Simulation summary

HSE06 hybrid DFT predicts that NaPRb₂ (P6₃/mmc) has a calculated direct gap Eg,dir of 0.844 eV and a hole effective mass mh* harmonically averaged over directions of 1.052 mₑ.
r2SCAN meta-GGA predicts that Hg₄PbSeTe₄ (Imm2) (in the unit cell of CdHg₄SeTe₄) has a calculated direct gap Eg,dir of 0.905 eV.
PBE0 predicts that AsCl₅La₂Na₂ (I4/mmm) has a calculated direct gap Eg,dir of 1.202 eV.
SCAN+rVV10 predicts that YTa7O19 (P-6c2) (+1.5% biaxial strain in the (0001) plane, other dimensions held) has a calculated direct gap Eg,dir of 3.614 eV.
RS-DDH gives CsHI₂ (I4/mcm) (-1.5% uniaxial strain parallel to [100]) a calculated direct gap Eg,dir of 5.951 eV.
mBJ gives Sr2AlNbO6 (P4/mmm) (-2% uniaxial strain along [001]) a calculated direct gap Eg,dir of 1.959 eV.
HSE06 hybrid DFT predicts that Ca3SiO (Imma) (+1% uniaxial strain along [010]) has a calculated direct gap Eg,dir of 0.574 eV, a strain energy per atom of 0.707 meV atom⁻¹ and a uniaxial normal stress (compression negative) of 1.165 GPa. Measurements on unstrained Ca3SiO (Imma) find a band gap of 0.87 eV (powder, diffuse reflectance).
HSE06@PBE predicts that ordered Sn₀.₂₅Si₀.₇₅O₂ (Immm) (uniaxially strained by -2.25% along [100], zero transverse strain) has a calculated direct gap Eg,dir of 6.139 eV.